{"formula": "Ge3Sn3N8", "sg": "R-3m", "xc": "HSE06@PBE", "theoretical band gap [eV]": 1.6}
{"formula": "Ru2 Ti1 W1", "sg": "#123", "xc": "PET-OMat-S (machine-learned potential)", "shear modulus (Hill average) [GPa]": 107.9, "Young's modulus (Hill average) [GPa]": 282.9, "elastic constant C11 [GPa]": 413.8, "elastic constant C12 [GPa]": 146.6, "elastic constant C13 [GPa]": 192.2, "elastic constant C33 [GPa]": 356.5}
{"formula": "Ge1 Pd2 Pt2 Si3", "sg": "#6", "case": "under 5 GPa pressure", "xc": "SCAN", "density of states within about 0.2 eV of the Fermi level [states/eV per atom]": 0.233}
{"formula": "ordered Ge0.5Si2.5C", "sg": "#160", "case": "under biaxial strain of -1% in the (0001) plane", "xc": "DFT-PBEsol", "theoretical band gap [eV]": 0.0}
{"formula": "ordered Ge0.5Si2.5N4", "sg": "#82", "case": "under biaxial strain of +1.5% in the (100) plane", "xc": "GFN1-xTB (tight binding)", "volume [Å³/atom]": 11}
{"formula": "FePt", "sg": "Pm-3m", "case": "on the lattice of FeCo", "xc": "DFT-r2SCAN", "density of states within about 0.2 eV of the Fermi level [states/eV per atom]": 0.893, "mean Fermi velocity [10⁵ m/s]": 4.436, "spin polarisation near the Fermi level [%]": -79.29, "largest spin moment on one atom [μB]": 2.909, "expt.": "unstrained FePt (CuAuI type, P4/mmm): ordered moment = 2.8 μB (for Fe, 300 K, ordered, moment parallel to c, neutron diffraction)"}
{"formula": "Nb1 O8 Ta1 Y2", "sg": "#3", "case": "under 12 GPa pressure", "xc": "DFT-r2SCAN", "longest distance from Nb to its first shell of neighbours [Å]": 1.945, "change in volume [%]": -6.429}
{"formula": "ordered Sn0.1Ge0.7Si0.2", "sg": "#160", "case": "under biaxial strain of +0.75% in the (0001) plane", "xc": "DFT-PBE", "lattice constant a [Å]": 4.120, "lattice constant c [Å]": 50.05, "density [g/cm³]": 4.627, "mean distance to the nearest neighbour [Å]": 2.479, "shortest distance from Si to its first shell of neighbours [Å]": 2.427, "longest distance from Si to its first shell of neighbours [Å]": 2.495}
{"formula": "CrNbO4", "sg": "Cmmm", "case": "+0.75% uniaxial strain along [010]", "xc": "DFT-PBE", "volume [Å³/atom]": 11}
{"formula": "ordered Zr0.25Hf0.75O2", "sg": "#21", "case": "under biaxial strain of +2% in the (010) plane", "xc": "DFT-PBEsol", "longest distance from O to its first shell of neighbours [Å]": 2.124, "strain normal to the (010) plane [%]": -2.379}
{"formula": "Ta4Nb4As3P5", "sg": "Pm", "case": "+1.6% uniaxial strain along [100]", "xc": "WC", "density of states within about 0.4 eV of the Fermi level [states/eV per atom]": 0.241}
{"formula": "NiO", "sg": "Fm-3m", "xc": "DFT-r2SCAN", "remark": "not the ground state; doubtful", "elastic constant C11 [GPa]": 385.2, "Poisson's ratio (Hill average)": 0.301, "longitudinal speed of sound in a polycrystal [km/s]": 7.178, "expt.": "C11 = 271 GPa (298 K, ultrasonic), Poisson's ratio = 0.28 (single crystal, 298 K), longitudinal speed of sound = 6.58 km/s (298 K)"}
{"formula": "ordered In0.25Al0.75Sb", "sg": "#38", "case": "ε = +2% along [001], all other strain components zero", "xc": "HSE06@PBE", "theoretical band gap [eV]": 1.2}
{"formula": "Cu2 Ni1", "sg": "#139", "xc": "rev-vdW-DF2", "remark": "doubtful", "density of states within about 0.2 eV of the Fermi level [states/eV per atom]": 0.649}
{"formula": "ordered Hg0.5Zn0.5Se", "sg": "#186", "xc": "Stillinger-Weber (force field)", "remark": "without LO-TO splitting", "highest zone-center phonon frequency [cm-1]": 317}
{"formula": "Ga2 N1 P1", "sg": "#156", "xc": "DFT-PBEsol", "lattice constant a [Å]": 3.503, "lattice constant c [Å]": 5.841, "density [g/cm³]": 4.935, "mean distance to the nearest neighbour [Å]": 2.064, "shortest distance from N to its first shell of neighbours [Å]": 1.954, "longest distance from N to its first shell of neighbours [Å]": 2.093}